When Nb6C5 (C2/m) is measured, the volume is 12.00 Å³/atom (diffraction). At the r2SCAN+SOC level, monoclinic Nb6C5 shows a volume of 12 Å³ per atom.
At the r2SCAN+rVV10 level, the Ag-Pt compound Ag5Pt (space group Pmmm, no. 47) shows a volume of 17 Å³ per atom.
At the SOGGA level, Cd2Zn3S2Se3 (space group R3m) shows a volume of 23 Å³ per atom.
At the GFN1-xTB (tight binding) level, the lead cadmium selenide Pb6CdSe7 (space group I4/mmm, no. 139) (-0.5% (110) biaxial strain) shows a volume of 26 Å³ per atom.
According to r²SCAN, Cu4S3O (space group I-42m, no. 121) (pressurized to 7.5 GPa) has a volume of 15 Å³ per atom.
According to HSE06+D3(BJ), ZrSn2Se4Te2 (space group P3m1, no. 156) has a volume of 26 Å³ per atom.
According to MACE-MPA-0+D3(BJ) (machine-learned potential), InGa4As2Sb3 (space group Imm2) (+2% biaxial strain in the (001) plane) has a volume of 28 Å³ per atom.
According to PBEsol, NaSrSCl (space group R3m, no. 160) has a volume of 26 Å³ per atom.